Task: estimate the r2SCAN shifted to the HSE06 gap result for PbLi₂O₃ (C2/c).
Answer: principal index of refraction at λ = 589 nm with vibration direction 23° from c 2.11, refractive index for 589 nm light polarised parallel to the b-axis 2.14 and real part of the refractive index at 589 nm with the electric field 13° off the a axis 2.14

Q: What does r2SCAN shifted to the HSE06 gap give for SrB2O4 (Cccm)?
A: The na(589 nm) is 1.66, the refractive index for 589 nm light polarised parallel to the b-axis is 1.65 and the refractive index n in the crystallographic c direction at λ = 589 nm is 1.65.
Experimentally, SrB2O4 (Pbcn) has a refractive index of 1.66 (powder, at 589 nm, greatest principal value, grain immersion) and a refractive index of 1.65 (powder, at 589 nm, middle principal value, grain immersion).

Q: What does r2SCAN+rVV10 shifted to the HSE06 gap give for NaLi2AsBr6 (R3)?
A: The refractive index at 589 nm (E ⊥ c) is 2.26 and the refractive index n in the crystallographic c direction at λ = 589 nm is 2.25.

Q: What does r2SCAN shifted to the HSE06 gap give for ZnHgLi₂F₆ (R3)?
A: The refractive index at 589 nm (E ⊥ c) is 1.60 and the refractive index n in the crystallographic c direction at λ = 589 nm is 1.57.

Q: What does r2SCAN+U shifted to the HSE06 gap give for La3Mo2O10 (P1)?
A: The principal index of refraction at λ = 589 nm with vibration direction 30° from c is 2.18, the real part of the refractive index at 589 nm with the electric field 47° off the a axis is 2.23 and the refractive index at 589 nm for light polarized at 42° to b is 2.32.

Q: What does r2SCAN+rVV10 shifted to the HSE06 gap give for C₅H₅O₄Cl (P1̄)?
A: The refractive index at 589 nm for light polarized at 23° to b is 1.56, the principal index of refraction at λ = 589 nm with vibration direction 35° from c is 1.70 and the real part of the refractive index at 589 nm with the electric field 36° off the a axis is 1.85.

Q: What does r2SCAN+rVV10 shifted to the HSE06 gap give for C₆H₈CuIN₂ (P2₁/c)?
A: The real part of the refractive index at 589 nm with the electric field 20° off the a axis is 1.83, the principal index of refraction at λ = 589 nm with vibration direction 25° from c is 2.10 and the refractive index for 589 nm light polarised parallel to the b-axis is 2.11.

Q: What does r2SCAN+U shifted to the HSE06 gap give for BaCo₃V₂O₁₀H₂ (R3̄m)?
A: The refractive index at 589 nm (E ⊥ c) is 2.07 and the refractive index n in the crystallographic c direction at λ = 589 nm is 2.11.

Q: What does r2SCAN+rVV10 shifted to the HSE06 gap give for AlS (C2/m)?
A: The refractive index n for 589 nm light polarised almost normal to the a–b plane is 2.33, the refractive index for 589 nm light polarised parallel to the b-axis is 2.44 and the real part of the refractive index at 589 nm with the electric field 6° off the a axis is 2.46.

Q: What does r2SCAN+rVV10 shifted to the HSE06 gap give for C₄₈H₂₀Cl₄ (P1̄)?
A: The real part of the refractive index at 589 nm with the electric field 3° off the a axis is 1.73, the refractive index at 589 nm for light polarized at 9° to b is 2.84 and the refractive index along c* at a wavelength of 589 nm is 2.88.

Task: estimate the r2SCAN+U shifted to the HSE06 gap result for CeB4O6(OH)2Cl (Cc).
Answer: principal index of refraction at λ = 589 nm with vibration direction 7° from c 1.62, refractive index for 589 nm light polarised parallel to the b-axis 1.64 and index of refraction at 589 nm approximately perpendicular to the bc-plane 1.65

Task: estimate the r2SCAN+rVV10 shifted to the HSE06 gap result for C₁₀H₁₄O₃Se (P1̄).
Answer: real part of the refractive index at 589 nm with the electric field 29° off the a axis 1.63, refractive index at 589 nm for light polarized at 22° to b 1.73 and principal index of refraction at λ = 589 nm with vibration direction 43° from c 1.78

Task: estimate the r2SCAN+rVV10 shifted to the HSE06 gap result for N₂H₈MoS₄ (Pnma).
Answer: na(589 nm) 2.58, refractive index for 589 nm light polarised parallel to the b-axis 2.68 and refractive index n in the crystallographic c direction at λ = 589 nm 2.71

Task: estimate the r2SCAN+rVV10 shifted to the HSE06 gap result for OsC₆N₄H₈Cl₄ (P1̄).
Answer: refractive index at 589 nm for light polarized at 22° to b 1.95, real part of the refractive index at 589 nm with the electric field 32° off the a axis 2.09 and real part of the refractive index at 589 nm with the electric field 59° off the a axis 2.26

Task: estimate the r2SCAN+rVV10 shifted to the HSE06 gap result for C₁₅H₁₄Cl₂N₂O₂ (P1̄).
Answer: real part of the refractive index at 589 nm with the electric field 18° off the a axis 1.53, refractive index at 589 nm for light polarized at 38° to b 1.89 and principal index of refraction at λ = 589 nm with vibration direction 16° from c 1.97

Q: What does r2SCAN shifted to the HSE06 gap give for Rb2W2O7 (P21/c)?
A: The refractive index for 589 nm light polarised parallel to the b-axis is 2.00, the real part of the refractive index at 589 nm with the electric field 11° off the a axis is 2.03 and the principal index of refraction at λ = 589 nm with vibration direction 10° from c is 2.09.

Q: What does r2SCAN+U+rVV10 shifted to the HSE06 gap give for ScCoCsCl₆ (C2)?
A: The refractive index n in the crystallographic c direction at λ = 589 nm is 1.72, the index of refraction at 589 nm approximately perpendicular to the bc-plane is 1.73 and the refractive index at 589 nm for light polarized at 3° to b is 1.73.

Task: estimate the r2SCAN+rVV10 shifted to the HSE06 gap result for CsAsH (C2/m).
Answer: principal index of refraction at λ = 589 nm with vibration direction 32° from c 2.20, refractive index for 589 nm light polarised parallel to the b-axis 2.37 and real part of the refractive index at 589 nm with the electric field 28° off the a axis 2.58

Task: estimate the r2SCAN+rVV10 shifted to the HSE06 gap result for C14H14N2O5 (P-1).
Answer: refractive index at 589 nm for light polarized at 41° to b 1.50, refractive index at 589 nm for light polarized at 49° to b 1.91 and real part of the refractive index at 589 nm with the electric field 47° off the a axis 2.05

Q: What does r2SCAN+rVV10 shifted to the HSE06 gap give for gamma-Sr₂GeSe₄?
A: The na(589 nm) is 2.52, the refractive index for 589 nm light polarised parallel to the b-axis is 2.48 and the refractive index n in the crystallographic c direction at λ = 589 nm is 2.56.

Q: What does r2SCAN+rVV10 shifted to the HSE06 gap give for Ce₂Cs₂TeS₃ (P3m1)?
A: The refractive index at 589 nm (E ⊥ c) is 2.22 and the refractive index n in the crystallographic c direction at λ = 589 nm is 2.13.

Q: What does r2SCAN shifted to the HSE06 gap give for MgGe(SO4)3 (R3c)?
A: The refractive index at 589 nm (E ⊥ c) is 1.60 and the refractive index n in the crystallographic c direction at λ = 589 nm is 1.61.

Task: estimate the r2SCAN shifted to the HSE06 gap result for Sr2CaUN4 (P2/m).
Answer: real part of the refractive index at 589 nm with the electric field 52° off the a axis 2.59, principal index of refraction at λ = 589 nm with vibration direction 34° from c 2.74 and refractive index for 589 nm light polarised parallel to the b-axis 2.80

Task: estimate the r2SCAN shifted to the HSE06 gap result for NiCu₂O₂ (C2/c).
Answer: refractive index for 589 nm light polarised parallel to the b-axis 2.85, real part of the refractive index at 589 nm with the electric field 57° off the a axis 2.87 and principal index of refraction at λ = 589 nm with vibration direction 17° from c 3.85

Q: What does r2SCAN shifted to the HSE06 gap give for Nd₂O₅C (Cmcm)?
A: The na(589 nm) is 1.83, the refractive index for 589 nm light polarised parallel to the b-axis is 1.92 and the refractive index n in the crystallographic c direction at λ = 589 nm is 1.90.

Q: What does r2SCAN shifted to the HSE06 gap give for Cu₂CaSiSe₄ (I4̄2m)?
A: The refractive index at 589 nm (E ⊥ c) is 2.77 and the refractive index n in the crystallographic c direction at λ = 589 nm is 2.70.

Task: estimate the r2SCAN+U shifted to the HSE06 gap result for LiFeSi2O6 (C2/c).
Answer: principal index of refraction at λ = 589 nm with vibration direction 35° from c 1.77, refractive index for 589 nm light polarised parallel to the b-axis 1.79 and real part of the refractive index at 589 nm with the electric field 15° off the a axis 1.80

Task: estimate the r2SCAN+rVV10 shifted to the HSE06 gap result for CeAgLiCl₆ (P3̄1c).
Answer: refractive index at 589 nm (E ⊥ c) 2.35 and refractive index n in the crystallographic c direction at λ = 589 nm 2.39

Q: What does r2SCAN shifted to the HSE06 gap give for K3MgPu2O9 (P-3m1)?
A: The refractive index at 589 nm (E ⊥ c) is 2.35 and the refractive index n in the crystallographic c direction at λ = 589 nm is 2.40.

Q: What does r2SCAN+rVV10 shifted to the HSE06 gap give for Pd₂FrS₃ (R3̄m)?
A: The refractive index at 589 nm (E ⊥ c) is 4.51 and the refractive index n in the crystallographic c direction at λ = 589 nm is 2.86.

Q: What does r2SCAN+rVV10 shifted to the HSE06 gap give for LaSnTe3 (C2/m)?
A: The real part of the refractive index at 589 nm with the electric field 16° off the a axis is 4.21, the refractive index for 589 nm light polarised parallel to the b-axis is 4.21 and the principal index of refraction at λ = 589 nm with vibration direction 31° from c is 5.22.

Q: What does r2SCAN+rVV10 shifted to the HSE06 gap give for C₁₆H₂₀CuMo₆N₆O₂₂ (P1̄)?
A: The real part of the refractive index at 589 nm with the electric field 33° off the a axis is 1.79, the refractive index at 589 nm for light polarized at 43° to b is 1.97 and the principal index of refraction at λ = 589 nm with vibration direction 20° from c is 2.02.